Simulation summary

| Compound | Space group | experiment | Method | Remark | Result |
|---|---|---|---|---|---|
| B2 CdTm | - | - | vdW-DF2 | - | shear modulus (isotropic average) 21.6 GPa; tensile modulus (isotropic) 57.0 GPa; isotropic Poisson's ratio 0.321; stiffness matrix element C11 67.0 GPa; stiffness matrix element C12 46.1 GPa; stiffness matrix element C13 46.1 GPa |
| In3Ru | P42/mnm, #136 | - | HSE06 hybrid DFT | - | calculated direct band gap 1.10 eV |
| α-chromium(III) oxide | - | bulk modulus 231 GPa (powder, X-ray diffraction under hydrostatic compression) | r2SCAN+D3 | - | bulk modulus B 238 GPa |
| ICl | P21/c | formation enthalpy -0.174 eV/atom (298 K) | r2SCAN+D4 | - | E_form -0.2 eV atom⁻¹ |
| manganese phosphorus triselenide | R-3, #148 | - | MS2 | in its own antiferromagnetic order | net magnetization 0.0 μ_B/atom |
| rock-salt calcium sulfide | - | - | BLYP | - | ε_∞ 4.80 |
| α-lithium zinc phosphate | - | - | HSEsol | - | calculated direct band gap 6.34 eV |
| inverse spinel nickel ferrite | Imma, #74 | NiFe2O4 (Fd-3m): formation enthalpy -1081.1 kJ/mol | DFT (PBE) | - | E_form -1.1 eV atom⁻¹ |
| hedenbergite (CaFeO6Si2) | - | volume 11.27 Å³/atom (297 K, diffraction) | PBE+U | - | average volume per atom 12 Å³ per atom |
| CsCu2I3 | Cmcm, #63 | volume 34.94 Å³/atom (diffraction) | SCAN | - | average volume per atom 35 Å³ per atom |
| C2LuNi | Amm2, #38 | C2LuNi (monoclinic CDW superstructure, Cm): Debye temperature 500 K (single crystal, calorimetric, low temperature specific heat) | BEEF-vdW | - | longitudinal elastic wave velocity 5.57 km s⁻¹; v_T 3.23 km s⁻¹; Debye characteristic temperature 465 K |
| rock-salt ZrC | Fm-3m | C44 159.3 GPa (single crystal, 298 K, carbon-deficient, ZrC0.89 to ZrC0.94) | HSE06+D3 | - | stiffness matrix element C33 546 GPa; stiffness matrix element C44 179 GPa; stiffness matrix element C66 179 GPa |
| skutterudite LaP12Ru4 | - | - | rVV10 | - | net magnetization 0.0 μ_B/atom |
| skutterudite LaRu4Sb12 | - | bulk modulus 98 GPa | PBE+D3 | - | bulk modulus B 106 GPa |
| orthorhombic silicon phosphide | Cmc21, #36 | formation enthalpy -62 kJ/mol (298 K, relative to white phosphorus) | rVV10 | - | E_form -0.1 eV atom⁻¹ |
| Ni2SiO4 | Fd-3m | a = 8.043 Å (γ (spinel), 296 K, X-ray diffraction) | HSE06 hybrid DFT | - | length of lattice vector a 8.046 Å |
| titanium trisulfide | P21/m, #11 | - | HSE06 hybrid DFT | - | E_form -1.1 eV atom⁻¹ |
| rock-salt RbCl | Fm-3m | zone-centre LO phonon 173 cm⁻¹ (infrared reflectivity oscillator fit) | r2SCAN+rVV10 | - | highest zone-centre mode frequency (LO/TO splitting included) 179 cm⁻¹; zone-center LO phonon frequency 179 cm⁻¹ |
| OS6Sn2Sr2Zn | P-421m, #113 | - | rVV10 | - | average volume per atom 25 Å³ per atom |
| antifluorite beryllium carbide | - | volume 6.77 Å³/atom (diffraction) | DFT (PBE) | - | average volume per atom 7 Å³ per atom |
| CoSc2 | I4/mcm, #140 | - | r2SCAN meta-GGA | - | Co spin magnetic moment m_s 0.90 Bohr magnetons |
| kagome Fe3Sn2 | R-3m | ordered moment 2.02 μB (rhombohedral, for Fe, 4.2 K) | r2SCAN+rVV10 | - | Fe spin magnetic moment m_s 2.59 Bohr magnetons |
| HoIr2 | Fd-3m | a = 7.49 Å (C15 Cu2Mg type) | optB88-vdW | - | length of lattice vector a 7.556 Å |
| orthorhombic ZnSiN2 | Pna21 | - | optB86b-vdW | - | average volume per atom 10 Å³ per atom |